DFT results

MgTiGeO5 (Amm2)
functional: SevenNet-l3i5 (machine-learned potential)
remark: without LO-TO splitting
highest Γ-point phonon frequency: 763 1/cm

InGa$_3$O$_6$ (indium gallium oxide) (Cm, no. 8), -2.4% equibiaxial strain in (100)
functional: PBEsol+D3(BJ)
theoretical energy band gap: 1.75 eV
experiment: (In0.25Ga0.75)2O3 (alloy): band gap = 4.55 eV (PLD film)

Si$_2$CGe (Cm, no. 8), uniaxial strain ε = +3% along [100]
functional: DFT (PBE)
maximum first-shell bond length around silicon: 2.469 Å
mean lateral strain ε$_{lat}$: -0.620 %

Eu-Ag-Bi compound EuAgBi (P6$_3$/mmc, no. 194), +2% equibiaxial strain in (0001)
functional: DFT (PBEsol)
atomic volume: 26.8 A^3/atom
experiment: unstrained EuAgBi (P63/mmc): volume = 27.94 Å³/atom (diffraction)

Ge$_2$MoCrTe$_6$, two-dimensional crystal
functional: DFT-LDA
electron affinity χ: 5.14 eV

Sn$_4$S$_5$Te$_2$Se, two-dimensional crystal
functional: DFT (PBE)
remark: doubtful
work function Φ: 5.07 eV

In4GaSc3N8 (P3m1)
functional: DFT (PBEsol)
atomic volume: 14.5 A^3/atom

wurtzite CdS (P63mc)
functional: DFT (PBEsol)
min. optical phonon freq. at Γ (imag. as negative): 44.09 1/cm

Ba$_3$ZrHf$_2$O$_9$ (barium zirconium hafnium oxide) (P$\bar{3}$m1, no. 164)
functional: r2SCAN meta-GGA
min. optical phonon freq. at Γ (imag. as negative): 89.46 1/cm

FeZrO3 (R-3), on the lattice of MnZrO3
functional: DFT (PBEsol)
largest local magnetic moment (spin contribution): 3.552 μ_B

Ni-Cd-Al compound Ni$_{12}$CdAl$_3$ (P4/mmm, no. 123)
functional: PET-OMat-S (machine-learned potential)
G$_H$: 71.88 GPa
modulus of elasticity (Hill average): 189.4 GPa
elastic constant C$_{11}$: 224.9 GPa
elastic constant C$_{12}$: 146.1 GPa
elastic constant C$_{13}$: 148.1 GPa
elastic constant C$_{33}$: 223.9 GPa

Ba$_2$ZrNbO$_6$ (barium zirconium niobium oxide) (P4/mmm, no. 123), -0.8% equibiaxial strain in (100)
functional: DFT (PBEsol)
unit-cell parameter c: 8.200 Å
volumetric mass density: 6.625 g/cm^3
average nearest-neighbor distance: 2.206 Å
shortest Zr–X distance (X in the first shell): 2.046 Å
maximum first-shell bond length around zirconium: 2.098 Å
perpendicular strain ε$_⊥$ along the (100) normal: 0.473 %

In$_5$Ga$_2$P$_4$As$_3$ (R3m, no. 160)
functional: DFT (PBE)
a-axis length: 4.193 Å
unit-cell parameter c: 72.20 Å
volumetric mass density: 4.813 g/cm^3
average nearest-neighbor distance: 2.546 Å
shortest Ga–X distance (X in the first shell): 2.483 Å
maximum first-shell bond length around gallium: 2.519 Å

Ga$_4$SeS$_3$ (P3m1, no. 156), +1.5% equibiaxial strain in (0001)
functional: DFT-LDA
reciprocal of the direction-averaged inverse hole effective mass: 0.257 mₑ

TiCl$_4$ (titanium chloride) (P2/c, no. 13), same cell size and shape as ZrCl$_4$
functional: PBE+D3(BJ)
average nearest-neighbor distance: 2.270 Å
mean distance d$_{avg}$ of the 6 nearest atoms from the Ti site: 2.385 Å

CdZn$_3$O$_4$ (cadmium zinc oxide) (P3m1, no. 156)
functional: PET-OMAD-S+D3(BJ) (machine-learned potential)
remark: without LO-TO splitting
highest Γ-point phonon frequency: 584 1/cm

L12 CuNi$_3$, at a pressure of 4 GPa
functional: LDA (VWN)
remark: doubtful
density of states N(E) averaged over approximately E$_F$ ± 0.2 eV: 1.296 states/eV per atom
DOS spin polarization near E$_F$: -41.57 %

KLiBi$_2$O$_6$ (potassium lithium bismuth oxide) (R32, no. 155), uniaxial strain ε = -1% along [1$\bar{1}$00]
functional: DFT (PBEsol)
atomic volume: 13.5 A^3/atom

Ga$_4$As$_3$Bi (Pmm2, no. 25), -0.75% equibiaxial strain in (001)
functional: r2SCAN meta-GGA
density of states N(E) averaged over approximately E$_F$ ± 0.2 eV: 0.007 states/eV per atom
strain energy: 1.018 meV per atom
mean biaxial stress (tension positive): -0.821 GPa

Co$_2$GeSi (P2$_1$, no. 4), shear strain of +4.5% between the [001] and [010] directions
functional: DFT-LDA
strain energy: 8.014 meV per atom
shear stress σ$_s$: 5.147 GPa

SnGeO$_4$ (I4$_1$md, no. 109), +3% (001) biaxial strain, out-of-plane dimension fixed
functional: PET-MAD-S 1.6 (machine-learned potential)
strain energy: 22.72 meV per atom
mean biaxial stress (tension positive): 10.28 GPa

La$_4$N$_2$O$_3$ (P$\bar{6}$m2, no. 187), at a pressure of 3 GPa
functional: revPBE
remark: doubtful: the gap is so narrow that the bands may be crossed or inverted
theoretical energy band gap: 0.10 eV

cubic CdSe (F$\bar{4}$3m, no. 216)
functional: vdW-DF-cx
atomic volume: 28.2 A^3/atom
experiment: CdSe (P63mc): volume = 28.05 Å³/atom (diffraction)

TiTa$_2$NbO$_8$ (titanium tantalum niobium oxide) (Cmmm, no. 65)
functional: MACE-MPA-0 (machine-learned potential)
min. optical phonon freq. at Γ (imag. as negative): 89.52 1/cm

SiGe (R3m, no. 160), +0.8% equibiaxial strain in (0001)
functional: r2SCAN+rVV10
theoretical minimum vertical band gap: 0.632 eV

Al$_2$Ga$_2$NP$_3$ (R3m, no. 160), at a pressure of 6 GPa
functional: GFN1-xTB (tight binding)
atomic volume: 18.5 A^3/atom

rhombohedral Al$_4$C$_3$ (R$\bar{3}$m, no. 166), uniaxial strain ε = +2% along [0001]
functional: DFT (PBEsol)
mean lateral strain ε$_{lat}$: -0.230 %

Ti3MoCN3 (Amm2), -3% biaxial strain in the (001) plane, other dimensions held
functional: MACE-MPA-0 (machine-learned potential)
strain energy: 43.48 meV per atom
mean biaxial stress (tension positive): -26.72 GPa

YIn$_2$AlO$_6$ (yttrium indium aluminum oxide) (R3, no. 146), uniaxial strain ε = -0.8% along [0001]
functional: MACE-MPA-0+D3(BJ) (machine-learned potential)
atomic volume: 12.1 A^3/atom

WMn$_3$Co$_4$P$_4$ (tungsten manganese cobalt phosphide) (Pm, no. 6), +2.25% equibiaxial strain in (100)
functional: DFT (PBE)
a-axis length: 5.771 Å
unit cell dimension b: 3.584 Å
unit-cell parameter c: 6.879 Å
volumetric mass density: 8.267 g/cm^3
average nearest-neighbor distance: 2.293 Å
shortest Co–X distance (X in the first shell): 2.174 Å

RuCo$_2$NiSi$_8$ (ruthenium cobalt nickel silicide) (Cm, no. 8), uniaxial strain ∥ [001]: +2%, transverse dimensions constant
functional: PET-OMat-S (machine-learned potential)
strain energy: 3.586 meV per atom
uniaxial stress σ (positive in tension): 4.069 GPa

HfSe2 (P-3m1), at 2 GPa
functional: HSE06 hybrid DFT
remark: doubtful: the step to a band edge, which was taken from another method's bands, may not hold here
theoretical minimum vertical band gap: 1.930 eV
experiment: HfSe2 (1T, P-3m1) at ambient pressure: smallest direct gap = 2.02 eV (reflectivity)